Calculated properties

Calculations on CoCr2O4 (F-43m, no. 216) (ε_biax = -0.75% in the (111) plane) with GGA-PBE yield a magnetization M of 0.9 μB/atom. Measurements on CoCr2O4 (Fd-3m) find a net moment of 0.0114 μB/atom (the net moment of a conical spiral, on a single crystal). Calculations on Mg4VN4 (P-43m, no. 215) (ε_biax = +2.4% in the (110) plane) with HSE06 yield a magnetization M of 0.1 μB/atom. With GGA-PBEsol, we obtain for Fe2Ni2O (Cmmm) (+0.75% uniaxial strain along [001]) a magnetization M of 1.5 μB/atom. Calculations on Pt2Co21B6 (Fm-3m, no. 225) with GGA-PBE yield a magnetization M of 0.9 μB/atom. With rev-vdW-DF2, we obtain for FeNiP2S6 (C2) a magnetization M of 0.2 μB/atom. Calculations on Ba2FeCrF9 (P2_1, no. 4) with r²SCAN yield a magnetization M of 0.5 μB/atom. With r²SCAN, we obtain for TiSi2 (Fm-3m, no. 225) a magnetization M of 0.3 μB/atom. Calculations on NiO (R-3m, no. 166) (ε_biax = +3% in the (0001) plane) with PBE+rVV10L+U yield a magnetization M of 0.0 μB/atom. With PBE+U, we obtain for Sr4FeV2O10 (I4/mmm) a magnetization M of 0.4 μB/atom. With GGA-PBE, we obtain for Fe2Rh2Hg5 (Fmmm, no. 69) a magnetization M of 0.7 μB/atom. Calculations on Fe2Co5Ni (P4/mmm, no. 123) (+2% axial strain in the [001] direction) with PW91 yield a magnetization M of 1.7 μB/atom. Calculations on Mn2SnTiO6 (R3) with PBE+U yield a magnetization M of 0.0 μB/atom. Calculations on CoFe (Pm-3m, no. 221) (+3% axial strain in the [111] direction) with rSCAN yield a magnetization M of 2.4 μB/atom. When unstrained Fe0.5Co0.5 (Pm-3m) is measured, the saturation moment per atom is 2.42 μB (magnetization). With GGA-PBE, we obtain for Cu2MnGaSe4 (I-4, no. 82) ((001) in-plane biaxial strain of +1.6%, no out-of-plane cell relaxation) a magnetization M of 0.5 μB/atom. With GGA-PBE, we obtain for PtNi4 (R-3m) a magnetization M of 0.6 μB/atom. With AM05, we obtain for Fe2CoPd (P4/mmm) (+4.5% shear strain between [100] and [001]) a magnetization M of 1.9 μB/atom. Calculations on D03 Fe3Si (under 20 GPa) with r²SCAN yield a magnetization M of 1.4 μB/atom. Measurements on Fe3Si (Fm-3m) at ambient pressure find a saturation moment per atom of 1.2 μB (saturation magnetization). Calculations on Rb4CuPBr3 (P-6m2) with RPBE yield a magnetization M of 0.0 μB/atom. With r²SCAN, we obtain for Cs2LiCoF6 (R-3m) (+2% biaxial strain in the (0001) plane) a magnetization M of 0.4 μB/atom. With GGA-PBEsol, we obtain for Mn (Im-3m) (remark: not the ground state) a magnetization M of 0.8 μB/atom. With r²SCAN, we obtain for MoReSe3Te (P3m1, no. 156) a magnetization M of 0.1 μB/atom. With LDA, we obtain for Co3GeSnS2 (R-3m, no. 166) (in the ferromagnetic phase) (remark: doubtful: the smearing may have much effect on the result) a magnetization M of 0.0 μB/atom. With vdW-DF-C09, we obtain for rhombohedral CrCl3 (-1.5% axial strain in the [11-20] direction) a magnetization M of 0.8 μB/atom. Experiment gives unstrained CrCl3 (rhombohedral low-temperature phase, R-3) a saturation moment per atom of 0.75 μB (in a saturating field, 2 K, magnetization). With PBE+D3(BJ), we obtain for WReSSe3 (P3m1, no. 156) a magnetization M of 0.1 μB/atom.